DFT (PBE) gives Hf3ZrO8 (space group C2/m) (-1% biaxial strain in the (001) plane) an electron band mass of 0.78 m0.
DFT (PBEsol) predicts that GeSi2O6 (space group C222) (+3.6% biaxial strain in the (100) plane) has an energy relative to the unstrained structure of 19.25 meV atom⁻¹ and a mean in-plane stress (negative in compression) of 6.057 GPa.
DFT-LDA gives inverse Heusler Ti2CoSi (+2% (001) biaxial strain) an atomic volume of 13 Å³/atom.
DFT (PBEsol) gives the Ni-Al compound NiAl2 (space group Fm-3m, No. 225) (in the RhAl2 lattice) a mean distance to the closest neighbouring atom of 2.520 Å and a ⟨dNN⟩ (Ni site, 8-fold coordination) of 2.520 Å.
DFT-LDA predicts that ZnZrO3 (space group R3c) has an atomic volume of 11 Å³/atom.
DFT-LDA gives SrAl2SnO6 (strontium aluminum tin oxide) (space group P4/mmm, No. 123) a calculated bandgap of 0.0 eV.
HSE06@PBE predicts that ordered Sn0.25Ge0.5Si0.25O2 (space group Cmmm, No. 65) (uniaxially strained by -1.5% along [100], zero transverse strain) has a calculated bandgap of 3.9 eV.
DFT (PBE) gives B2 FeCo (space group Pm-3m) a formation energy per atom of -0.1 eV atom⁻¹.
r2SCAN meta-GGA gives stishovite (silicon(IV) oxide) (space group P42/mnm, No. 136) (remark: doubtful: it includes the strain energy of another functional's geometry) a formation energy per atom of -2.8 eV atom⁻¹. Experiment gives it a formation enthalpy of -874.4 kJ/mol (stishovite, 298 K).
PBE+D3(BJ) predicts that TaMoAs2I2 (space group Cm, No. 8) (uniaxially strained by +2% along [010], zero transverse strain) has a mean distance to the closest neighbouring atom of 2.630 Å, a distance from molybdenum to the closest atom in its first coordination shell of 2.551 Å and a longest Mo–neighbour distance in the first coordination sphere of 2.783 Å.
DFT (PBEsol) gives ordered Sn0.2Ge0.8Se0.2Te0.8 (space group R3m, No. 160) (uniaxially strained by +1.5% along [0001]) a unit-cell parameter a of 4.156 Å, a unit-cell parameter c of 53.17 Å, a density of 6.255 g/cm³, a mean distance to the closest neighbouring atom of 2.831 Å, a distance from tellurium to the closest atom in its first coordination shell of 2.829 Å and a longest Te–neighbour distance in the first coordination sphere of 3.142 Å.
PET-OMAD-S (machine-learned potential) gives ordered W0.5Mo0.5N (space group P-3m1, No. 164) (+3% (11-20) biaxial strain) an atomic volume of 10 Å³/atom.
r2SCAN+rVV10 predicts that Mo3ReTe8 (molybdenum rhenium telluride) (space group Pmm2, No. 25) has an atomic volume of 26 Å³/atom.
TPSS gives Ti3Ta3Al2C4 (titanium tantalum aluminum carbide) (space group P3m1, No. 156) (remark: doubtful: it includes the strain energy of another functional's geometry) a formation energy per atom of -0.8 eV atom⁻¹.
HSE06@PBE predicts that cubic zirconium(IV) oxide (space group Fm-3m, No. 225) has a calculated bandgap of 5.4 eV. In the lab, it shows a band gap of 5.8 eV (cubic fluorite, indirect).
MACE-MPA-0+D3(BJ) (machine-learned potential) predicts that In4Sb3P (space group P-43m) (+0.75% uniaxial strain along [110]) (remark: without LO-TO splitting) has an ω_max(Γ) of 287 cm⁻¹.
PBE+D4 predicts that GaB7N6P2 (space group Cm, No. 8) (pressurized to 1.5 GPa) has an electron band mass of 0.62 m0.
DFT (PBE) gives HfCrN2 (hafnium chromium nitride) (space group P4/mmm, No. 123) a formation energy per atom of -1.1 eV atom⁻¹.
DFT (PBEsol) gives In2O3 (space group Pbcn) a relative energy vs. the R-3c polymorph of 14.30 meV atom⁻¹.
MACE-MPA-0 (machine-learned potential) gives Ag8O3S (space group P-42m, No. 111) (remark: doubtful: it relaxed to a cell whose proportions differ from the given one's by over 8%; without LO-TO splitting) an ω_max(Γ) of 475 cm⁻¹.
WC predicts that a nanosheet of ordered GaSe0.5S0.5 has an ionization potential (IP) of 6.0 eV.
PBE+U predicts that Sr2CaMn3O6 (strontium calcium manganese oxide) (space group Fmmm, No. 69) has a formation energy per atom of -2.3 eV atom⁻¹.
r2SCAN meta-GGA predicts that WPtS4 (tungsten platinum sulfide) (space group P2/m, No. 10) (pressurized to 1 GPa) has a DOS within ~0.2 eV of EF of 0.426 states/eV per atom.
MACE-MPA-0 (machine-learned potential) predicts that BaPbZr2O6 (barium lead zirconium oxide) (space group P4/mmm, No. 123) has a K0 of 156 GPa.
LAK gives ordered Ta0.5Nb0.5N (space group Cm, No. 8) a calculated bandgap of 0.0 eV.
GW (G0W0 from PBE) predicts that cubic perovskite lead metastannate (uniaxially strained by +2% along [001]) has a calculated minimum direct band gap of 3.723 eV. As measured, unstrained PbSnO3 (Fd-3m) has a band gap of 2.8 eV (powder, UV-vis diffuse reflectance).
DFT (PBE) gives ordered InGa0.5Al0.5O3 (space group R3, No. 146) (pressurized to 7.5 GPa) a unit-cell parameter a of 5.205 Å, a unit-cell parameter c of 13.49 Å, a density of 6.649 g/cm³, a mean distance to the closest neighbouring atom of 1.952 Å, a distance from gallium to the closest atom in its first coordination shell of 1.944 Å and a longest Ga–neighbour distance in the first coordination sphere of 2.082 Å.
DFT (PBEsol) predicts that BeCo3O4 (beryllium cobalt oxide) (space group I-42m, No. 121) (remark: not the ground state; doubtful) has an atomic volume of 9 Å³/atom.
PET-OMat-S (machine-learned potential) gives V2Se5 (vanadium selenide) (space group P2/m, No. 10) (pressurized to 3 GPa) an atomic volume of 24 Å³/atom.
DFT-LDA predicts that β-gallium monoselenide (space group P63/mmc, No. 194) has an atomic volume of 24 Å³/atom. When GaSe (P63/mmc) is measured, the volume is 24.13 Å³/atom (diffraction).
PET-OMat-S (machine-learned potential) gives In5Ga2P4As3 (space group R3m) a formation energy per atom of -0.2 eV atom⁻¹.
PW91 predicts that Ta2CN (space group C2/m, No. 12) has a DOS within ~0.2 eV of EF of 0.307 states/eV per atom.